Calculated properties

Within r2SCAN+rVV10, In6GaAlSb8 (R3m) (remark: doubtful: it includes the strain energy of another functional's geometry) is found to have an E_f of -0.2 eV per atom. ZrAu2Al (P63/mmc) was studied in PBEsol (remark: without LO-TO splitting), where its maximum zone-center phonon frequency (no LO-TO splitting) equals 288 cm^-1. V5Mo2 (I4/mmm) (P = 10 GPa) was studied in HSE03, where its N(E) within ~0.2 eV of EF equals 0.952 states/eV per atom. Mg3AlGaSe6 (R3m) (+3% uniaxial strain along [1-100]) was studied in r2SCAN+D3(BJ), where its lowest zone-center optical phonon frequency (negative if imaginary) equals 22.58 cm^-1. Sr2MnI6 (P-31m) was studied in r2SCAN+rVV10, where its density equals 4.384 g cm⁻³, its nearest-neighbor distance averaged over all atoms equals 3.019 Å, its length of lattice vector a equals 7.870 Å, its c-axis lattice parameter equals 7.002 Å and its avg. NN distance at the Sr site (6 neighbors) equals 3.263 Å. manganese distannide (P4/mmm) was studied in LDA (remark: not the ground state), where its net spin moment equals 1.1 Bohr magnetons per atom. FePd3 (P4/mmm) was studied in r2SCAN, where its cell volume per atom equals 14 A^3/atom. Within r2SCAN, C (Fd-3m) (+1.2% uniaxial strain along [111]) is found to have a strain energy of 3.030 meV atom⁻¹ and a uniaxial stress (tension positive) of 14.16 GPa. Mn4SSe3 (Cm) was studied in r2SCAN (remark: not the ground state), where its cell volume per atom equals 25 A^3/atom. BaSrCaAs2 (Cmc21) was studied in PBEsol, where its theoretical band gap equals 1.0 eV. Within r2SCAN, Mo2Co5NiAl4 (I4/mmm) is found to have a cell volume per atom of 12 A^3/atom. Cu2CrS4 (P-42m) was studied in BEEF-vdW, where its cell volume per atom equals 22 A^3/atom. Ba4AlGaTe8 (Pm) was studied in PET-OMat-S (machine-learned potential), where its B0 equals 24 GPa. Within SevenNet-l3i5 (machine-learned potential), YNi2Ga (R-3m) is found to have a B0 of 100 GPa. Within PBEsol, Ir2RhAl3 (Cmmm) (under biaxial strain of -2% in the (001) plane) is found to have a lowest zone-center optical phonon frequency (negative if imaginary) of 111.2 cm^-1. CsRbLi2Zn2S4 (C2) was studied in r2SCAN+SOC, where its cell volume per atom equals 23 A^3/atom. Within PET-OMat-S (machine-learned potential), CaYAsS (R3m) (remark: without LO-TO splitting) is found to have a maximum zone-center phonon frequency (no LO-TO splitting) of 233 cm^-1. Within PET-OMat-S (machine-learned potential), Ge3Si2C (P3m1) (remark: without LO-TO splitting) is found to have a maximum zone-center phonon frequency (no LO-TO splitting) of 722 cm^-1. Within PBEsol, ScAgS2 (C2) is found to have a polycrystalline transverse sound velocity of 2.243 km s⁻¹ and a Debye temperature from elastic constants of 282.1 K. Within HSE06, Sr2Pd3In (R-3m) is found to have a N(E) within ~0.2 eV of EF of 0.372 states/eV per atom, a G_VRH of 27.31 GPa, a VRH Young's modulus of 72.30 GPa, a stiffness matrix element C11 of 106.0 GPa, a stiffness matrix element C12 of 35.30 GPa and a stiffness matrix element C13 of 50.57 GPa. Within PBEsol, Cr4C5 (I4/m) is found to have an E_f of 0.4 eV per atom. BaSr3Cl8 (Pm-3m) was studied in revTPSS (remark: doubtful: it includes the strain energy of another functional's geometry), where its E_f equals -2.6 eV per atom. Within PBEsol, ZnO (R3m) (+1.5% uniaxial strain along [0001]) (remark: without LO-TO splitting) is found to have a maximum zone-center phonon frequency (no LO-TO splitting) of 540 cm^-1. When unstrained ZnO (P63mc) is measured, the highest zone-centre phonon is 551.7 cm⁻¹ (single crystal, 10 K, inelastic neutron scattering). Within r2SCAN+D4, BaBeSbH (P3m1) (remark: without LO-TO splitting) is found to have a maximum zone-center phonon frequency (no LO-TO splitting) of 1515 cm^-1. Within revM06, cubic Na3Sb (Fm-3m) (+1% uniaxial strain along [001]) is found to have a cell volume per atom of 25 A^3/atom. As measured, unstrained Na3Sb (P63/mmc) has a volume of 29.48 Å³/atom (diffraction). TiSi3O8 (C2/m) was studied in r2SCAN, where its lowest zone-center optical phonon frequency (negative if imaginary) equals 144.0 cm^-1. AgCuTlInSe4 (I-4) was studied in TASK, where its theoretical band gap equals 0.0 eV. rock-salt CsF (Fm-3m) (+2.25% biaxial strain in the (001) plane) was studied in PBEsol (remark: without LO-TO splitting), where its maximum zone-center phonon frequency (no LO-TO splitting) equals 130 cm^-1. Measurements on CsF (Fm-3m) find a highest zone-centre phonon of 127 cm⁻¹ (film, far-infrared transmission). Within r2SCAN+D3(BJ), InSiTe2S (C2) (at 2 GPa) is found to have a theoretical band gap of 0.6 eV. ZnBr3 (C2) was studied in PBEsol (remark: doubtful), where its c-axis lattice parameter equals 9.063 Å. Within LDA, TiAl2Si (I4/mmm) (using the ZrAl2Si cell parameters) is found to have a N(E) within ~0.2 eV of EF of 0.524 states/eV per atom and a mean Fermi speed of 3.744 10⁵ m/s. Within MACE-MPA-0 (machine-learned potential), NaLa2RbTe4 (P2/m) is found to have a G_VRH of 13.70 GPa, a VRH Young's modulus of 34.65 GPa, a Poisson's ratio (Voigt–Reuss–Hill average) of 0.265, a speed of sound (longitudinal, polycrystalline) of 3.013 km s⁻¹, a polycrystalline transverse sound velocity of 1.704 km s⁻¹ and a Debye temperature from elastic constants of 165.7 K.